According to HSE, rhombohedral Mg3Hg2S2Te3 in #160 has a computed band gap Eg of 0.44 eV.

At the HSE level, tetragonal ZrBa2GeO6 in #123 (on the lattice of Ba2ZrSnO6) shows a computed band gap Eg of 2.75 eV.

According to GW (G0W0 from PBEsol), β-lead dioxide (-1.2% biaxial strain in the (100) plane) (remark: doubtful: the step to a band edge, which was taken from another method's bands, may not hold here) has a computed band gap Eg of 0.38 eV. When unstrained PbO2 (β, P42/mnm) is measured, the optical gap is 1.7 eV.

According to r2SCAN+D3(BJ)-ATM, tetragonal MgGeSb2 in #122 has a computed band gap Eg of 0.76 eV.

According to TPSSh, tetragonal InMgI2Cl in #123 has a computed band gap Eg of 2.79 eV.

According to DFT-LDA, hexagonal Pt5W in #189 (+2% uniaxial strain along [1-100]) has a computed band gap Eg of 0.00 eV.

At the HSE level, rhombohedral CoGaLa2O6 in #148 shows a computed band gap Eg of 3.72 eV.

At the HSE level, GaAlB3N5 in R3m (+1.5% biaxial strain in the (0001) plane) shows a computed band gap Eg of 3.93 eV.

At the GGA-PBEsol level, orthorhombic Ni2Sr2Si5Ge in #38 (at 4 GPa) shows a computed band gap Eg of 0.00 eV.

At the GGA-PBEsol level, tetragonal W2Ca3N6 in #139 (-2.4% biaxial strain in the (001) plane) shows a computed band gap Eg of 0.00 eV.

According to OFR2, ZrMoS4 in Pmmn has a computed band gap Eg of 0.00 eV.

At the rVV10 level, orthorhombic Cl (chlorine) in #64 (at 4 GPa) shows a computed band gap Eg of 1.92 eV.

At the HSE level, monoclinic Al2GaB2N5 in #8 (+5.4% shear strain between [001] and [010]) shows a computed band gap Eg of 4.23 eV.

At the DFT-LDA level, tetragonal GeSi2 in #119 shows a computed band gap Eg of 0.46 eV.

According to sX-LDA, InAl2BP4 in R3m (at 4 GPa) has a computed band gap Eg of 0.41 eV.

According to HSE06+D3(BJ), Re3SnS6Se2 in P3m1 has a computed band gap Eg of 0.00 eV.

According to HISS, WTlOBr4 in C2/m has a computed band gap Eg of 0.00 eV.

According to HSE, VRu2Si in Fm-3m (at 5 GPa) (remark: not the ground state) has a computed band gap Eg of 0.00 eV.

According to HSE, trigonal WMoInKO8 in #156 has a computed band gap Eg of 5.74 eV.

According to DD-r2SCANH, triclinic ZnMgSi2Sb3P in #1 (+1.6% uniaxial strain along [001]) has a computed band gap Eg of 1.29 eV.

According to HSE12+SOC, Ag2SiSe3 in Imm2 has a computed band gap Eg of 0.87 eV.

According to HSE12s, PdNiP in P-62m has a computed band gap Eg of 0.00 eV.

At the HSE level, CaLiSn in I4/mmm shows a computed band gap Eg of 0.00 eV.

According to RS-DDH, BaHfN2 in I-42d has a computed band gap Eg of 3.30 eV. As measured, BaHfN2 (P4/nmm) has a band gap of 2.17 eV (polycrystal, optical absorption edge).

At the DD-RSH-CAM level, monoclinic N4S5 in #4 shows a computed band gap Eg of 2.28 eV.

According to GGA-PBEsol, Zn5S4Se in I-4 has a computed band gap Eg of 1.90 eV.

At the optB88-vdW level, rhombohedral BiInO3 (bismuth indate) in #161 shows a computed band gap Eg of 3.17 eV.

According to HSE, tetragonal ordered Mg0.5Cd0.5Te in #115 (-1.5% biaxial strain in the (001) plane) has a computed band gap Eg of 2.31 eV.

According to r²SCAN, CaAuAs in P-62m has a computed band gap Eg of 0.00 eV.

At the RS-DDH level, monoclinic CdNb2O6 (cadmium metaniobate) in #12 shows a computed band gap Eg of 5.46 eV.

At the r2SCAN+D3(BJ) level, TeSePtS6 in Cm shows a computed band gap Eg of 0.47 eV.

At the HISS level, orthorhombic Ir2Zr in #65 shows a computed band gap Eg of 0.00 eV. Measurements on Ir2Zr (Laves, Fd-3m) find a band gap of 0 eV (a metal, no gap).